DFT results

compound  space group  case  method  remark  result  measured
CaWO4  I41/a  -1% uniaxial strain along [001]  PBEsol  -  strain energy 0.444 meV per atom; uniaxial tensile stress (negative in compression) -1.116 GPa  -
Pb4Zn2Se3Te3  Cm  -  LDA  -  calculated band gap Eg 0.31 eV  -
SrC6  R-3m, no. 166  -  HSE06  -  wavenumber of the lowest-lying optical phonon at the Brillouin zone centre (negative if imaginary) 87.61 cm⁻¹  -
InScLa2O6  R-3, no. 148  using the La2AlInO6 cell parameters  LDA+U  -  calculated lowest direct bandgap 4.471 eV  -
α-Al4SiC4  -  -  DD-PBE0  -  calculated band gap Eg 1.96 eV  band gap 2.5 eV (hexagonal wurtzite-type Al4SiC4, phase modulated spectroscopic ellipsometry)
ordered BaSe0.25Te0.75  Cmmm, no. 65  -  PBEsol  -  ΔHf -1.85 eV per atom  -
Nb2HfSrO8  C2/m, no. 12  -  HSE06+BSE  -  binding energy Eb of the lowest-energy direct exciton 1.204 eV; lowest bright exciton energy 4.642 eV; BSE refractive index at 589 nm 1.951  -
WTiN  Imma, no. 74  -  r2SCAN  -  a-axis lattice constant 4.217 angstrom; unit-cell edge length b 4.283 angstrom; unit cell dimension c 7.940 angstrom; density 11.38 g/cc; mean nearest-neighbor separation 2.080 angstrom  -
V2YLaO8  I-4m2, no. 119  under 9 GPa pressure  r²SCAN+SOC  -  mean atomic volume 13.4 Å³/atom  -
Cu2Ni3La  P6/mmm, no. 191  (0001) biaxial strain, ε∥ = +2.4%, ε⊥ = 0  HISS  -  calculated band gap Eg 0.00 eV  unstrained Cu2Ni3La (Haucke compound, P6/mmm): band gap 0 eV (a metal, no gap)
SnLaMg  P4/nmm, no. 129  -  PBEsol  without LO-TO splitting  highest optical phonon frequency at Γ 239 cm⁻¹  -
W3NbSi2C6  P3m1  -  PBEsol  -  wavenumber of the lowest-lying optical phonon at the Brillouin zone centre (negative if imaginary) 35.66 cm⁻¹  -
GaBP2  P-4m2, no. 115  -  HSE06  -  wavenumber of the lowest-lying optical phonon at the Brillouin zone centre (negative if imaginary) 180.2 cm⁻¹  -
CuNiLa2C  P4/mmm, no. 123  -  HSE06  -  calculated band gap Eg 0.00 eV  -
ZrAg3NaTe4  P-43m, no. 215  -  r2SCAN  -  a-axis lattice constant 6.655 angstrom; density 5.342 g/cc; mean nearest-neighbor separation 2.810 angstrom  -
GaPdMg5  P4/mmm, no. 123  -  HSE06  -  calculated band gap Eg 0.00 eV  -
SnPbSSe  R3m, no. 160  +1.6% [1-100] uniaxial strain, lateral dimensions fixed  r2SCAN  doubtful: the cells may differ in a second way, such as a distortion that only some of them made, so their differences needn't come from the stated change; without LO-TO splitting  highest optical phonon frequency at Γ 229 cm⁻¹  -
MgCd2Te3  Imm2, no. 44  -  HSE06  -  calculated band gap Eg 2.06 eV  -
RhV  Cmmm, no. 65  (100)-plane biaxial strain: +3%  SevenNet-0 (machine-learned potential)  -  strain energy 13.85 meV per atom; average in-plane stress (tensile positive) 5.500 GPa  -
shandite-type In2Ni3Se2  -  under 16 GPa pressure  PBEsol+DMFT  -  maximum dynamically screened moment of a d shell in the paramagnetic state 0.054 Bohr magnetons; largest unscreened (instantaneous) d-shell local moment 0.963 Bohr magnetons; m*/m_band 1.222  -
MgPb4S5  R-3m, no. 166  under 2 GPa pressure  PBEsol  -  mean atomic volume 23.3 Å³/atom  -
γ-gallium monoselenide  R3m, no. 160  uniaxial strain ∥ [1-100]: +2%  HSE06+D3  without LO-TO splitting  highest optical phonon frequency at Γ 310 cm⁻¹  unstrained GaSe (γ, R3m): highest zone-centre phonon 307.4 cm⁻¹ (single crystal, 298 K, A1 mode, Raman scattering)
Mg2ZnSi  Amm2  -  PET-OMat-S (machine-learned potential)  -  ΔHf -0.06 eV per atom  -
MgGeSb2O8  C2/m  -  PBEsol  -  Debye temperature from elastic constants 356.7 K  -